Within PBEsol, rocksalt CrN [Fm-3m] (remark: not the ground state) is found to have a Debye temperature derived from elastic moduli of 634.5 K. Within PBE, ferroelectric LiNbO3 [R3c] (-1.5% uniaxial strain along [11-20], other dimensions held) is found to have a mean nearest-neighbour distance of 1.914 Å, a distance from lithium to the closest atom in its first coordination shell of 2.042 Å and a d_max from Li to its first coordination shell of 2.274 Å. Zr2S3Se [P3m1] was studied in GLLB-SC, where its hole eff. mass (directional harmonic avg.) equals 0.385 m_0. L12 FeNi3 [Pm-3m] (under uniaxial strain of +1% in the [111] direction) was studied in PBE, where its atomic volume equals 11.2 Å³/atom. Experiment gives unstrained FeNi3 (Pm-3m) a volume of 11.14 Å³/atom (diffraction). Cs2TiWBr6 [P-3m1] was studied in PET-MAD-S 1.6 (machine-learned potential), where its formation energy equals -1.27 eV atom⁻¹. Within PBEsol+D3(BJ), a free-standing 2D crystal of SnS2 (strained +3% along both in-plane axes) (remark: without LO-TO splitting) is found to have a top zone-centre optical mode of 345 cm-1. Within PBE, GeSi3O8 [C2] (+0.5% biaxial strain in the (001) plane) is found to have a d_max from Ge to its first coordination shell of 1.756 Å and an ε⊥ (normal to the (001) plane) of -0.017 %. Within PBE, CuInTe2 [I-42d] (+0.75% (110) biaxial strain) is found to have an E_strain of 0.804 meV/atom and an average in-plane stress (tensile positive) of 0.586 GPa.